Within DFT (r2SCAN), the (10-11) hexagonal W2GaC surface in P63/mmc is found to have a surface energy γ of 1.84 J/m^2.

Within DFT (r2SCAN), the (201) tetragonal Ta4GaSi surface in P4/mcc is found to have a surface energy γ of 2.77 J/m^2.

Within DFT (PBEsol), monoclinic PbZrO4 in P2/c is found to have a calculated energy gap of 1.80 eV.

monoclinic Ga2Al4O9 in C2/m was studied in hybrid DFT (HSE06), where its magnetic moment equals 0.00 μB per atom.

wurtzite-derived Zn2PN3 was studied in AMSET without the carriers' screening of phonons (r²SCAN's bands fitted to HSE06's, with spin-orbit coupling), where its relative contribution of polar optical phonons to electron scattering in the pure crystal at 900 K equals 96 %, its ratio of the maximum n-type power factor along the best axis to the worst-axis power factor at the same carrier concentration (AMSET, 900 K) equals 1.2, its peak n-type thermoelectric power factor S²σ at 900 K along the most favorable axis, from AMSET equals 4.2 μW/(cm K²), its electron conductivity σ_n at 900 K (10¹⁹ electrons/cm³, AMSET) equals 31 S/cm and its electron mobility at n = 10¹⁹ cm⁻³ and 900 K (AMSET) equals 19 cm2/V·s.

orthorhombic TiSn3O8 in Immm was studied in harmonic phonons in HSE06 (as a correction to r²SCAN's), where its HSE06 rms displacement of Ti along one axis at 298 K equals 0.064 Å and its mean vibration frequency ⟨ω⟩ of titanium atoms at the HSE06 level equals 291 cm^-1.

rhombohedral Ca2InTaO6 in R3 was studied in DFT (r2SCAN), where its shear modulus G equals 72 GPa and its modulus of elasticity equals 188 GPa.

tetragonal CaHf2Ir3 in P4/mmm was studied in OFR2, where its cell volume per atom equals 18.1 Å3/atom.

trigonal Ba6Mo3O14 in P3 was studied in r²SCAN+U, with HSE06's ε∞, where its static ε_r equals 12.1.

trigonal tin ditelluride (SnTe2) in P-3m1 was studied in vdW-DF-cx, where its cell volume per atom equals 30.5 Å3/atom.

monoclinic MgTeO4 in P21/c was studied in r²SCAN with the gap of HSE06, with independent particles, where its film extinction coefficient at 532 nm equals 0.00 and its index of refraction of the film at 532 nm equals 1.91.

Within DFT (r2SCAN), the (112) tetragonal ordered Mg0.5Cd0.5Te surface in P-4m2 is found to have an E_vac − E_VBM of 5.84 eV.

trigonal YZr3Al8 in P3m1 (spin-orbit: if heavy) was studied in DFT (r2SCAN), where its logarithmic average phonon frequency ω_log in r2SCAN, including any spin-orbit correction equals 23.2 meV and its λ × mean-squared phonon energy equals 116 meV².

Experimentally, Y2SiO5 (C2/c) has an optical gap of 6.69 eV (8 K). X2-Y2SiO5 in C2/c was studied in hybrid DFT (HSE06), where its calculated E_g^dir equals 6.58 eV and its calculated E_g^SOC equals 6.58 eV.

The (001) surface of SnP4O12 in Pbcn was studied in DFT (r2SCAN), where its surface energy γ equals 0.72 J/m^2.

Within r²SCAN+rVV10, tetragonal LiY3Te4 in I4/mmm is found to have a density of 5.71 g/cm^3, a formation energy with respect to competing phases of 7 meV per atom, a cohesive energy (E_coh) of 4.64 eV/atom and a D(E_F) of 0.38 per eV per atom.